Calculated properties

When Ta2NbN3 (R32) is calculated with DFT (LDA), the average volume per atom is 11 A^3/atom.
When BaMn5O7 (P6_3mc) is calculated with PBE+U, the magnetic moment per atom is 1.8 μB per atom.
We ran PBE+D4 on a sheet of AgGaSSe and found that its density of states within about 0.2 eV of the Fermi energy is 0.910 states/eV per atom.
When Hg3S2Se (P-3m1) (on the lattice of Pb3S2Se) is calculated with DFT-PBEsol, the avg. NN distance r_NN is 2.966 angstrom and the avg. NN distance at the Hg site (6 neighbors) is 2.984 angstrom.
When a nanosheet of CrFeBr6 (-1.6% biaxial strain in its plane) is calculated with DFT-PBE (remark: not the ground state), the magnetic moment per atom is 1.0 μB per atom.
We ran HSE06@PBE on sodium indate (NaInO2) (R-3m) (at 5 GPa) and found that its theoretical electronic band gap is 3.5 eV. Experimentally, NaInO2 (rhombohedral delafossite, R-3m) at ambient pressure has a band gap of 3.9 eV (powder, diffuse reflectance spectroscopy).
When AlB3N2As2 (Pmm2) (at 6 GPa) is calculated with HSE06@PBE (remark: doubtful: the step to a band edge, which was taken from another method's bands, may not hold here), the theoretical electronic band gap is 1.1 eV.
We ran DFT (LDA) on SnReS2Se2 (P3m1) and found that its magnetic moment per atom is 0.1 μB per atom.